Simulation summary

| compound | symmetry | system | theory | remark | result | experiment |
|---|---|---|---|---|---|---|
| EuPd₂Ge₂ | P4/nmm, no. 129 | +1.5% (110) biaxial strain, out-of-plane dimension fixed | DFT-PBE | doubtful | density of states within about 0.2 eV of the Fermi level 1.112 states/eV per atom; spin polarisation near the Fermi level 55.28 % | - |
| HfTi4N5 | I4/m | -2.4% uniaxial strain along [100], other dimensions held | DFT-PBE | - | mean distance to the nearest neighbour 2.088 Å; shortest distance from N to its first shell of neighbours 2.056 Å; longest distance from N to its first shell of neighbours 2.183 Å | - |
| MgSn₂ZnO₄ | P4/nmm, no. 129 | under 1 GPa pressure | MACE-MPA-0+D3(BJ) (machine-learned potential) | - | volume 14.4 Å³ per atom | - |
| TiSiC₂ | P6₃mc, no. 186 | - | DFT-PBEsol | - | mean electron effective mass 0.35 electron masses | - |
| LiSbTi2S6 | R3 | +1.5% uniaxial strain along [0001], other dimensions held | PBE0 | - | theoretical smallest direct gap 1.985 eV | - |
| T-La₂CuO₄ | I4/mmm, no. 139 | - | AM05 | doubtful: it includes the strain energy of another functional's geometry | formation energy -2.60 eV per atom | - |
| PbSnSTe | Cm, no. 8 | - | DFT-HSE06 | doubtful: it includes the strain energy of another functional's geometry | energy relative to the R3m order -6.087 meV/atom | - |
| ScYAlN3 | I4mm | - | mBJ | - | hole mass (harmonic mean over directions) 0.494 m_e | - |
| Ga5PAs2Sb2 | R3m | - | revTPSS | doubtful: it includes the strain energy of another functional's geometry | formation energy -0.19 eV per atom | - |
| B1 ZrN | - | - | DFT-r2SCAN | - | density of states within about 0.2 eV of the Fermi level 0.316 states/eV per atom; mean Fermi velocity 10.65 10⁵ m/s | - |
| TaNbAl₆ | C2/m, no. 12 | +2.4% equibiaxial strain in (001) | DFT-PBEsol | - | lattice constant a 9.578 Å; lattice constant b 11.75 Å; lattice constant c 7.593 Å; density 5.593 g/cm³; mean distance to the nearest neighbour 2.723 Å; shortest distance from Al to its first shell of neighbours 2.719 Å | - |
| In₆TeS₂Se₃ | - | sheet | DFT-r2SCAN | doubtful | ionization potential 6.14 eV | - |
| SiS2-type BeCl₂ | - | +2% (100) biaxial strain, out-of-plane dimension fixed | r2SCAN+D3(BJ) | - | lowest optical phonon at the zone centre (negative if imaginary) 71.57 cm⁻¹ | - |
| HfSnO₄ | P2₁2₁2, no. 18 | - | DFT-PBEsol | - | density 8.354 g/cm³; mean distance to the nearest neighbour 2.030 Å; lattice constant a 4.867 Å; lattice constant b 5.178 Å; lattice constant c 5.697 Å; mean distance from the Sn site to its 7 nearest neighbours 2.247 Å | - |
| Ni₃Zn₃GaSb | Amm2, no. 38 | -1.2% equibiaxial strain in (001) | DFT-PBEsol | - | lattice constant a 4.175 Å; lattice constant b 5.352 Å; lattice constant c 9.610 Å; density 8.720 g/cm³; mean distance to the nearest neighbour 2.495 Å; shortest distance from Ga to its first shell of neighbours 2.464 Å | - |
| InAlPSb | Pmm2 | - | DFT-PBEsol | - | volume 27.0 Å³ per atom | - |
| Mn₂GaAl₂Ge | P4mm, no. 99 | +1.6% equibiaxial strain in (001) | MACE-MPA-0 (machine-learned potential) | - | energy relative to the unstrained cell 3.462 meV/atom; mean in-plane stress, positive in tension 2.229 GPa | - |
| Sn₂S₂SeTe | P3m1, no. 156 | -1.5% uniaxial strain parallel to [0001] | PBE+D3(BJ) | - | volume 24.9 Å³ per atom | - |
| In₂GaAs₃ | P3m1, no. 156 | +3% equibiaxial strain in (0001) | PET-OMat-S+D3(BJ) (machine-learned potential) | - | lowest optical phonon at the zone centre (negative if imaginary) 37.79 cm⁻¹ | - |
| W2V2Ge3Si5 | Pm | - | optB88-vdW | - | density of states within about 0.4 eV of the Fermi level 0.345 states/eV per atom | - |
| AgBiO2 | P4mm | at 4.5 GPa | DFT-PBEsol | doubtful | lattice constant c 3.465 Å | - |
| 15R-ZnS | - | +1% [11̄00] uniaxial strain, lateral dimensions fixed | DFT-PBE | - | mean distance to the nearest neighbour 2.364 Å; shortest distance from S to its first shell of neighbours 2.362 Å; longest distance from S to its first shell of neighbours 2.370 Å | - |
| CdHgSe2 | P3m1 | - | PET-OMAD-S (machine-learned potential) | without LO-TO splitting | highest zone-center phonon frequency 180 cm⁻¹ | - |
| MgCd₂ZnSe₄ | Amm2, no. 38 | -3.6% uniaxial strain parallel to [100] | DFT-PBEsol | - | energy relative to the unstrained cell 5.750 meV/atom; uniaxial stress, positive in tension -1.896 GPa | - |
| MoSSe | P3m1, no. 156 | - | DFT (LDA) | doubtful: it includes the strain energy of another functional's geometry | formation energy -0.90 eV per atom | - |
| TiSn₃S₄Te₄ | R3m, no. 160 | - | DFT-PBEsol | - | density of states within about 0.4 eV of the Fermi level 0.391 states/eV per atom | - |
| wurtzite GaN | P63mc | - | PBE+D3 | - | mean electronic relative permittivity 5.762; long-wavelength refractive index (mean over directions) 2.400 | electronic permittivity = 5.35 (hexagonal, 298 K), refractive index = 2.5 (298 K) |
| Nd2CuO4-type La₂PdO₄ | - | - | DFT-PBEsol | - | volume 14.4 Å³ per atom | volume = 14.82 Å³/atom (diffraction) |
| In2Ga3AlSb6 | P3m1 | +4.5% shear strain between [1-100] and [11-20] | PBE+D3(BJ) | - | energy relative to the unstrained cell 5.026 meV/atom; shear stress 1.198 GPa | - |
| Hf2ZrTiO8 | C222 | +3.6% biaxial strain in the (001) plane | DFT-PBEsol | - | theoretical band gap 2.96 eV | - |
| Sn₅S₃Se₇ | Cm, no. 8 | - | r2SCAN+rVV10 | doubtful: it includes the strain energy of another functional's geometry | formation energy -0.48 eV per atom | - |
| NaAlO₂ | Fd3̄m, no. 227 | - | DFT-PBEsol | - | theoretical band gap 1.44 eV | - |